In2SeS (P-3m1); PBE+D3(BJ); volume 27.6 Å³/atom
tetragonal CaZnBiF (P4/nmm, no. 129); DFT-LDA; volume 19.6 Å³/atom
Si-II; GGA-PBE; volume 15.4 Å³/atom [observed: Si (Fd-3m): volume = 20.02 Å³/atom (298 K, diffraction)]
RbKBa3Sr3 (Pm); GGA-PBEsol; volume 60.0 Å³/atom
trigonal In3PAs2 (P3m1, no. 156); PET-OMat-S+D3(BJ) (machine-learned potential); volume 27.6 Å³/atom
2H-GaS; PBE+D3(BJ); volume 21.6 Å³/atom [observed: volume = 21.57 Å³/atom (diffraction)]
defect chalcopyrite CdGa2Se4; DFT-LDA; volume 24.4 Å³/atom [observed: volume = 25.28 Å³/atom (diffraction)]
monoclinic TiHf2NbO8 (C2/m, no. 12); SevenNet-0 (machine-learned potential); volume 12.2 Å³/atom
zinc blende SnC (F-43m, no. 216); DFT-LDA; volume 15.2 Å³/atom
Mg2SnZn3S3Se3 (P31m); PET-OMat-S+D3(BJ) (machine-learned potential); volume 23.8 Å³/atom
orthorhombic SiO2 (Pna21, no. 33); PW91; volume 14.0 Å³/atom [observed: SiO2 (P3121): volume = 12.56 Å³/atom (diffraction)]
monoclinic AlGa3O6 (Cm, no. 8); r²SCAN; volume 10.3 Å³/atom
hexagonal Co2PBr (P-6m2, no. 187); MACE-MPA-0 (machine-learned potential); volume 15.2 Å³/atom
Ni2GaAs (Pmc21); GGA-PBE; volume 13.8 Å³/atom
orthorhombic MnCoB4 (Pmm2, no. 25); MACE-MPA-0 (machine-learned potential) (remark: doubtful: it relaxed to a cell whose proportions differ from the given one's by over 8%); volume 7.6 Å³/atom
hexagonal Ga2SeS (P-6m2, no. 187); DFT-LDA; volume 22.2 Å³/atom
hexagonal Cs2GeCS (P-6m2, no. 187); GGA-PBEsol; volume 26.3 Å³/atom
rhombohedral BaScAlB2O7 (R3, no. 146); MACE-MPA-0+D3(BJ) (machine-learned potential); volume 16.3 Å³/atom
monoclinic Bi2Sb2Se3S3 (Cm, no. 8); PET-MAD-S 1.6+D3(BJ) (machine-learned potential); volume 26.5 Å³/atom
orthorhombic TiSe (Pnma, no. 62); GGA-PBEsol; volume 16.8 Å³/atom [observed: volume = 17.56 Å³/atom (diffraction)]
orthorhombic Al2SnO5 (Cmcm, no. 63); GGA-PBEsol; volume 11.0 Å³/atom
rhombohedral InAlO3 (R3, no. 146); RPBE+D3; volume 11.1 Å³/atom
tetragonal VCoCuAl (P4mm, no. 99); GGA-PBE; volume 12.4 Å³/atom
PtPdAlZn (Fmmm); GGA-PBEsol; volume 14.0 Å³/atom
monoclinic HfSnGeSiO8 (C2, no. 5); SevenNet-l3i5 (machine-learned potential); volume 10.4 Å³/atom
orthorhombic Sb2Se3 (Pnma, no. 62); PET-OMAD-S+D3(BJ) (machine-learned potential); volume 24.6 Å³/atom [observed: volume = 26.92 Å³/atom (diffraction)]
tetragonal BaLiAgGeSe4 (I-4, no. 82); GGA-PBEsol; volume 25.3 Å³/atom
chalcopyrite CdGeAs2; GGA-PBE; volume 26.5 Å³/atom
tetragonal BaSrTe2 (P4/mmm, no. 123); PET-OMat-S+D3(BJ) (machine-learned potential); volume 39.8 Å³/atom
gamma-TeO2; GGA-PBE; volume 16.8 Å³/atom [observed: volume = 15.23 Å³/atom (diffraction)]
akimotoite (MgSiO3) (R-3); r2SCAN+rVV10; volume 8.7 Å³/atom [observed: volume = 8.75 Å³/atom (diffraction)]
hexagonal TaN (P-62m, no. 189); GGA-PBEsol; volume 11.2 Å³/atom [observed: volume = 11.34 Å³/atom (diffraction)]